Simulation summary

DFT (PBEsol) predicts that rock-salt silver monochloride in Fm3̄m has a V/N of 20.2 A^3/atom. As measured, it has a volume of 21.33 Å³/atom (diffraction).
DFT (LDA) gives α-germanium(II) selenide a V/N of 21.8 A^3/atom. Experiment gives it a volume of 22.57 Å³/atom (diffraction).
PET-OMAD-S (machine-learned potential) gives HgMg₃S₃Se in P3m1 a V/N of 24.1 A^3/atom.
DFT (PBE) gives W₂MoO₉ in Cmmm a V/N of 14.0 A^3/atom.
SevenNet-0 (machine-learned potential) gives K₃PtO₂ in P4₂/mnm a V/N of 22.8 A^3/atom.
PET-OMat-S (machine-learned potential) gives In2AlP2As in P3m1 a V/N of 25.4 A^3/atom.
MACE-MPA-0 (machine-learned potential) gives 4H-germanium a V/N of 23.5 A^3/atom. As measured, Ge (Fd-3m) has a volume of 22.63 Å³/atom (diffraction).
PET-MAD-S 1.6 (machine-learned potential) predicts that NaLiC₂ in Imm2 has a V/N of 15.3 A^3/atom.
PET-OMat-S+D3(BJ) (machine-learned potential) gives In₆Se₅S in Cm a V/N of 28.8 A^3/atom.
MACE-MPA-0+D3(BJ) (machine-learned potential) predicts that HfSnS₂Se₂ in Pm has a V/N of 23.8 A^3/atom.
DFT (PBEsol) predicts that Si₆Sn₃GeC₂ in P3 has a V/N of 19.1 A^3/atom.
DFT (LDA) predicts that ilmenite-type lithium metaarsenate has a V/N of 9.3 A^3/atom. Experiment gives it a volume of 9.48 Å³/atom (diffraction).
PBE+D3(BJ) predicts that Sb₂SeTe₂ in R3m has a V/N of 29.4 A^3/atom. In experiments on Sb2SeTe2 (R-3m), the volume is 30.32 Å³/atom (302 K, diffraction).
MACE-MPA-0+D3(BJ) (machine-learned potential) predicts that HfSiC₂ in R3m has a V/N of 13.1 A^3/atom.
bond-order (force field) predicts that Cd4TeSe3 in P-43m has a V/N of 29.1 A^3/atom.
PET-OMat-S (machine-learned potential) gives InB₃N₄ in Pm a V/N of 8.9 A^3/atom.